Computed values

Formula  Symmetry  Method  Cell volume per atom [Å³ per atom]  experiment
BiPd2Ca2  No. 43  DFT (r2SCAN)  24  -
NaMgBO3  C2/c  r2SCAN+rVV10  10  volume 10.02 Å³/atom (295 K, diffraction)
RbSm2CuS4  Cmcm  hybrid DFT (HSE06)  25  volume 24.17 Å³/atom (diffraction)
TiVC2  C2/m  DFT (r2SCAN)  9  -
FeTaB  No. 189  DFT (r2SCAN)  11  -
Zn2Si2As3P  No. 5  HSEsol  20  -
Ga3CuTi4Ge2  No. 10  DFT (r2SCAN)  15  -
MnFe3O5  Cmcm  r2SCAN+U  10  -
Zr4CuGa  P4/mcc  DFT (r2SCAN)  20  -
Sc2SbS  No. 166  DFT (r2SCAN)  21  -
AlNaPH  No. 186  r2SCAN+rVV10  17  -
HfMnCuS4  No. 74  DFT (r2SCAN)  19  -
Mg2Ga2Te2Se3  P-3m1  rev-vdW-DF2  26  -
Sn3Ti5  No. 193  DFT (r2SCAN)  19  volume 19.13 Å³/atom (diffraction)
Be2Ho2GeO7 melilite  -  r2SCAN+rVV10  11  -
Pd5YAs  No. 123  DFT (r2SCAN)  17  -
In3AgAs2Se2  No. 115  DFT (r2SCAN)  28  -
Mg3MnRh4  Pmmm  DFT (r2SCAN)  14  -
perovskite RhSrO3  No. 62  DFT (r2SCAN)  12  -
AgCuNiSnO4  P2/m  DFT (r2SCAN)  13  -
CdAlBiTe  R3m  HSE06+D3  32  -
TaBSe  R-3m  DFT (r2SCAN)  16  -
Mn4Cu3BiO12  No. 204  DFT (r2SCAN)  10  -
Zr8Mg  No. 139  DFT (PBEsol)  22  -
Ag4Pt7  No. 12  DFT (r2SCAN)  16  -
RuNiF6  No. 148  r2SCAN+U+rVV10  12  -
Na2Sr2Si5O13  P-1  DFT (r2SCAN)  14  -
Na4Fe(As3O9)2·4H2O  P-1  r2SCAN+U  12  -
Rb3ZrS3  C2/m  r2SCAN+rVV10  33  -
chalcopyrite CdSiAs2  I-42d  r2SCAN+rVV10  24  -
ilmenite TiCdO3  -  hybrid DFT (HSE06)  12  volume 11.85 Å³/atom (diffraction)
In2TeO6  No. 150  DFT (r2SCAN)  12  -